Simulation summary

r²SCAN run on YHfTaB6 (space group P-6m2) finished: calculated band gap = 0.00 eV
HSE06 with spin-orbit coupling run on magnesium metagermanate (space group Pnma) finished: calculated band gap = 4.70 eV; vs expt.: MgGeO3 (Pbca): optical gap = 5.68 eV (polycrystal, 295 K, diffuse reflectance)
G0W0 with spin-orbit coupling run on Si15As16P2S15 (space group P1) finished: calculated band gap = 1.00 eV
HSE06 run on LuY2CuO6 (space group P2/c) finished: calculated band gap = 2.04 eV
r²SCAN run on rosiaite-type CoGeTeO6 finished: calculated band gap = 1.55 eV
HSE06 run on Bi2MgS4 (space group C2/m) finished: calculated band gap = 2.12 eV
HSE06 run on barium monotelluride (space group P63/mmc) finished: calculated band gap = 2.15 eV
DD-r²SCANH with spin-orbit coupling run on Li2CeCl6 (space group P42/mnm) finished: calculated band gap = 3.85 eV
G0W0 with spin-orbit coupling run on Sr3LaAsTe2Se (space group R3m) finished: calculated band gap = 2.06 eV
HSE06 run on Ba2HfTe4 (space group Pbam) finished: calculated band gap = 1.05 eV
HSE06 run on Mg3WO6 (space group Ia-3) finished: calculated band gap = 4.94 eV
HSE06 run on Si39C41 (space group P-4) finished: calculated band gap = 2.22 eV
HSE06 run on dibismuth tricarbonate (space group R-3c) finished: calculated band gap = 5.22 eV
HSE06 run on SrCa12Bi4Se2Br10 (space group I4/mmm) finished: calculated band gap = 2.15 eV
HSE06 run on Cu4TiSe4 (space group I-42m) finished: calculated band gap = 2.12 eV; vs expt.: Cu4TiSe4 (cubic, sulvanite-related 2x2x2 superstructure, F-43c): band gap = 1.15 eV (film, spectroscopic ellipsometry)
HSE06 with spin-orbit coupling run on KNaGa2Ti4O12 (space group P21/m) finished: calculated band gap = 4.83 eV
HSE06 run on Mg16GeTe18 (space group P3) finished: calculated band gap = 1.70 eV
r²SCAN run on hafnium zirconate (space group C2/m) finished: calculated band gap = 5.07 eV
HSE06 run on La4W6O23F (space group Pc) finished: calculated band gap = 2.14 eV
HSE06 run on Sn2Ge3Si14 (space group C2221) finished: calculated band gap = 1.12 eV
HSE06 run on MgZn2As2 (space group P-3m1) finished: calculated band gap = 0.68 eV
HSE06 run on NiTi2O6 (space group P42/mnm) finished: calculated band gap = 1.03 eV
r²SCAN+rVV10 run on sodium metabismuthate (space group Fddd), nonmagnetic calculation finished: calculated band gap = 1.47 eV; vs expt.: NaBiO3 (R-3): band gap = 2.6 eV
HSE06 run on Li3Ga3SiTe4Se4 (space group P2) finished: calculated band gap = 2.74 eV
G0W0 with spin-orbit coupling run on Hg2CdZnS4 (space group I-42m) finished: calculated band gap = 1.40 eV
r²SCAN run on SrBi7V8O32 (space group P1) finished: calculated band gap = 0.58 eV
GW (G0W0@r²SCAN) run on GaAlSeS (space group P63mc), start: r²SCAN finished: calculated band gap = 2.71 eV
r²SCAN run on TiRhPtAl7 (space group I4mm) finished: calculated band gap = 0.00 eV
r²SCANh run on Cu24As7S32I (space group Cm) finished: calculated band gap = 0.75 eV
HSE06 run on Cs3K(TeO3)2 (space group P-3m1) finished: calculated band gap = 4.64 eV
r²SCAN run on Ti3Ir2O10 (space group Cmmm) finished: calculated band gap = 0.00 eV
r²SCAN+rVV10 run on Ag3TiTaS6 (space group P3) finished: calculated band gap = 1.04 eV